DFT results

La₈AgAuAl₂ (I4/mmm, #139)
functional: PBEsol
average volume per atom: 28.0 Å3/atom

SrCaPt₃Zn (R3m, #160), under uniaxial strain of -1.5% in the [1-100] direction
functional: r2SCAN+SOC
average volume per atom: 18.9 Å3/atom

HP-bismuth trioxide, biaxial ε∥ = -1.6%, (10-10) plane
functional: PBEsol
average volume per atom: 15.0 Å3/atom
observed: unstrained Bi2O3 (P-421c): volume = 16.88 Å³/atom (diffraction)

Al2ZrO5 (Cmcm), +1% biaxial strain in the (001) plane
functional: evGW0@r2SCAN
calculated band gap: 7.34 eV

ordered Cs₁.₅Rb₀.₅S (P-4m2, #115)
functional: PBEsol
lowest ω_opt(Γ) (< 0 if imaginary): 37.96 1/cm
mean electronic dielectric constant ε∞: 3.560
long-wavelength refractive index n∞ averaged over polarisation directions: 1.887
optical anisotropy Δn (ne − no): -0.001

zinc-blende beryllia, (001) biaxial strain, ε∥ = +3%, ε⊥ = 0
functional: PBEsol
total energy per atom referenced to zero strain: 17.41 meV atom⁻¹
mean in-plane stress (negative in compression): 13.21 GPa

ZrNbAl₄ (F-43m, #216), (001) biaxial strain, ε∥ = +1%, ε⊥ = 0
functional: LDA
mean density of states in a window of roughly ±0.2 eV centred on EF: 0.399 states/eV per atom

Y₃RhZn₂ (P4/mmm, #123)
functional: PBEsol
average volume per atom: 21.0 Å3/atom